formula	symmetry	case	method	remark	result	experiment
NaAg3Al2B2S8	C2, No. 5	-	EV93	-	orientationally averaged effective hole mass (harmonic average) 1.719 m_0; median photon energy hν for optical transitions 6.519 eV	-
CaZrNi2Sb2	R3m, No. 160	-	r²SCAN+rVV10	doubtful: the gap is so narrow that the bands may be inverted	orientationally averaged effective hole mass (harmonic average) 0.438 m_0	-
MgCd2ZnSe4	P-42m, No. 111	neutral Zn on the Cd site, simulation box of 32 atoms	HSE06	-	average nearest-neighbor outward relaxation at the defect site -0.148 Å; maximum atomic displacement in the host lattice 0.148 Å	-
ordered Sn0.5Ge0.1Si0.4	Cm, No. 8	neutral Ge on the Si site (next to 4 Sn), 30-atom cell, μ_i = μ_i(pure element)	PBEsol	-	defect formation energy -0.21 eV	-
BaBiO3	R3	Sn substituting for Bi (site 2 of 2), 1 in 8	WC	doubtful: it includes the strain energy of another functional's geometry	energy of substitution -1.32 eV	-
rock-salt PuBi(110)	-	t_film = 6.7 Å	PBEsol+SOC	not the ground state	WF 3.46 eV	-
Sc3Au2CuZn3	P-62m, No. 189	-	SCAN+rVV10	-	DOS near E_F (about ±0.2 eV) 0.579 states/eV per atom	-
ordered Ta1.25Nb0.75O3	P1, No. 1	-	HSE06	-	ΔH_f -2.54 eV/atom	-
ScGa2AlN4	Pm, No. 6	Pb atom occupying a Sc lattice site, substituted fraction x = 1/4	vdW-DF-C09	doubtful: it includes the strain energy of another functional's geometry	energy of substitution 6.44 eV	-
Ta2Mo2S3Se5	P3m1	-	r²SCAN+rVV10	-	DOS near E_F (about ±0.4 eV) 0.357 states/eV per atom	-
BaHfS3	R-3c, No. 167	neutral vacancy on the Ba sublattice, simulation box of 30 atoms	r2SCAN	doubtful: the moment doesn't fit the electron count, so bands are partly filled on this k-mesh	net spin magnetic moment per cell 1.821 μ_B; largest local spin magnetic moment μ_spin 0.261 μ_B	-
AgInBi	Immm, No. 71	-	HSE06	doubtful: it includes the strain energy of another functional's geometry	ΔH_f 0.05 eV/atom	-
Ca3SiO5	P63mc	neutral Ca vacancy, 36-atom cell	TM	-	largest local spin magnetic moment μ_spin 0.488 μ_B	-
RbKMn2Cl6	Cmmm	-	PBEsol	-	Hill shear modulus 16.63 GPa; modulus of elasticity (Hill average) 43.33 GPa; largest local spin magnetic moment μ_spin 4.443 μ_B; energy relative to the composition-weighted average of KMnCl3 and RbMnCl3 in their P4/mbm forms 2.286 meV/atom; ν (Hill average) 0.302; polycrystalline longitudinal sound velocity 4.393 km s⁻¹	-
Pt2CuIn4(11-20)	R-3m, No. 166	t_film = 8.6 Å	PBEsol	-	WF 4.40 eV	-
MgLa2Y	P4mm	(110) surface, 5.2 Å film	PBEsol	-	surface formation energy 0.89 J/m²	-
RhAl3	P4_2/mnm, No. 136	neutral Rh on the Al site (8-fold site), supercell of 32 atoms, under rhodium-rich conditions	r2SCAN	-	defect formation energy -1.61 eV	-
Zr2CrN3	Immm, No. 71	-	MACE-MPA-0 (machine-learned potential)	-	cell volume per atom 11.2 Å³/atom	-
AlF3	Pm-3m	Ge substituting for Al, 1 in 16	r2SCAN	-	energy of substitution 7.99 eV	-
FeCoPtNi	I-4m2, No. 119	-	HSE06	doubtful: the cells may be in different spin or electronic states, so their differences needn't come from the stated change	magnetic moment per atom 1.59 Bohr magnetons per atom	Fe0.25Co0.25Ni0.25Pt0.25 (alloy, Fm-3m): saturation moment per atom 1.464 μB (magnetization isotherm at 50 K)
Y4InS2	P2_1/m, No. 11	Ga atom occupying an In lattice site, substituted fraction x = 1/4	r²SCAN-L	-	DOS near E_F (about ±0.4 eV) 0.623 states/eV per atom	-
pyrite-type PdN2	Pa-3	Sn substituting for Pd, 1 in 16	optB88-vdW	doubtful: it includes the strain energy of another functional's geometry	energy of substitution 1.01 eV	-
Cd6SSe4Te	C2	-	Stillinger-Weber (force field)	-	cell volume per atom 28.2 Å³/atom	-
eta-AuSn4(001)	Ccce, No. 68	t_film = 6.5 Å	PBEsol	doubtful	DOS near E_F (about ±0.2 eV) 0.547 states/eV per atom	-
Ti8Ir2Ga	C2/m, No. 12	-	LDA	-	DOS near E_F (about ±0.4 eV) 1.157 states/eV per atom	-
ZrAuZn2(110)	F-43m, No. 216	t_film = 11.4 Å	HSE06	doubtful: it includes the strain energy of another functional's geometry	surface formation energy 1.25 J/m²	-
ZrPtSSe3	Pm, No. 6	neutral S on the Se site (site 3 of 3), 24-atom cell, μ_i = μ_i(pure element)	PET-OMat-S+D3(BJ) (machine-learned potential)	-	defect formation energy -0.40 eV	-
Ag6CuPt7	Amm2, No. 38	-	MACE-MPA-0 (machine-learned potential)	-	bulk modulus B 141 GPa	-
TlSnCl3	R-3	In substituting for Sn, 1 in 6	rVV10	-	⟨d⟩ from the doped site to its 3 NNs 2.757 Å; ΔV_atom/V_atom -0.540 %	-
Hf2PtSe4Te2	-	nanosheet	r²SCAN+D3(BJ)	doubtful	E_vac − E_CBM 4.65 eV	-
Y6GaBi2	P31m, No. 157	-	HSE06	-	DOS near E_F (about ±0.4 eV) 0.996 states/eV per atom	-
Nb3WMo8(001)	Immm, No. 71	t_film = 14.2 Å	r2SCAN	-	surface formation energy 3.60 J/m²	-